* MgSiS$_3$ [#148]: DD-RSH-CAM calculated minimum direct band gap 3.189 eV
* BeO [P42/mnm], +2% uniaxial strain along [110]: MN15 calculated minimum direct band gap 10.59 eV, strain energy 2.832 meV atom⁻¹, uniaxial stress (+ tensile, − compressive) 6.626 GPa; vs expt.: unstrained BeO (bromellite, P63mc): band gap = 10.2 eV
* CaF2 [Fm-3m], +1.5% uniaxial strain along [110], other dimensions held: mTASK calculated minimum direct band gap 11.18 eV; vs expt.: unstrained CaF2 (Fm-3m): smallest direct gap = 12.1 eV (far-UV reflectance)
* TiSe2 [Pbcn]: TPSS (remark: doubtful: the gap is so narrow that the bands may be crossed or inverted) calculated minimum direct band gap 0.143 eV; vs expt.: TiSe2 (P-3c1): band gap = 0.11 eV (film, 2 layers, 10 K, ARPES)
* half-Heusler ScPdSb, ε$_{biax}$ = +1.5% in the (001) plane: HSE calculated minimum direct band gap 1.355 eV
* ordered Sc$_{0.25}$Ga$_{0.25}$Al$_{0.5}$N [#65], +2% equibiaxial strain in (100), other strain components zero: GGA-PBEsol calculated minimum direct band gap 2.203 eV
* Ba$_3$In$_2$O$_6$ [#139]: HSE calculated minimum direct band gap 2.834 eV
* ordered In$_{0.75}$Al$_{0.25}$As$_{0.5}$Sb$_{0.5}$ [#35], under uniaxial strain of +1% in the [010] direction, other dimensions fixed: r²SCAN calculated minimum direct band gap 0.201 eV
* HgCd3STe3 [R3m]: B3LYP calculated minimum direct band gap 0.881 eV
* ZnAlBO$_4$ [#82], ε$_{biax}$ = +1.6% in the (001) plane: vdW-DF3-opt1 calculated minimum direct band gap 4.178 eV
* In2O3 [Pbcn], +1.5% biaxial strain in the (001) plane: HSE calculated minimum direct band gap 2.408 eV; vs expt.: unstrained In2O3 (cubic, Ia-3): band gap = 2.8 eV
* CaBiAsO$_6$ [#149]: DFT-LDA calculated minimum direct band gap 2.017 eV
* KNa$_2$ZnH$_5$ [#71], ε$_{biax}$ = -1% in the (001) plane: B3PW91 calculated minimum direct band gap 3.385 eV
* Mg$_2$LaTaO$_6$ [#12]: HSE calculated minimum direct band gap 4.685 eV
* PbCd$_2$S$_2$Se [#36]: DD-r²SCANH calculated minimum direct band gap 3.237 eV
* roquesite (copper indium disulfide), -3% equibiaxial strain in (100), other strain components zero: HSE calculated minimum direct band gap 1.410 eV, strain energy 19.25 meV atom⁻¹, ⟨σ$_∥$⟩ (tension positive) -5.110 GPa; vs expt.: unstrained CuInS2 (chalcopyrite, I-42d): band gap = 1.54 eV (298 K)
* Rb$_2$GeF$_4$Br$_2$ [#139]: HSE calculated minimum direct band gap 5.422 eV
* ordered In$_{0.5}$Ga$_{0.5}$As$_{0.75}$Sb$_{0.25}$ [#156]: r²SCAN50 (remark: doubtful) calculated minimum direct band gap 1.538 eV
* Mg$_3$BN$_3$ (magnesium boronitride) [#176], at a pressure of 3 GPa: r²SCAN calculated minimum direct band gap 3.204 eV
* LiTaIrIn [F-43m]: HSE calculated minimum direct band gap 1.972 eV
* ordered Cd$_{0.25}$Zn$_{0.75}$Se$_{0.25}$Te$_{0.75}$ [#38], ε$_{biax}$ = -0.5% in the (010) plane: HSE calculated minimum direct band gap 1.839 eV
* γ-tellurium(IV) oxide: GGA-PBEsol calculated minimum direct band gap 3.021 eV; vs expt.: TeO2 (alpha-TeO2 (paratellurite), P41212): smallest direct gap = 3.79 eV (powder, diffuse reflectance spectroscopy)
* TlCu3O2 [P2]: HSE calculated minimum direct band gap 1.026 eV
* LiTaF$_6$ (lithium hexafluorotantalate) [#12]: HSE calculated minimum direct band gap 8.516 eV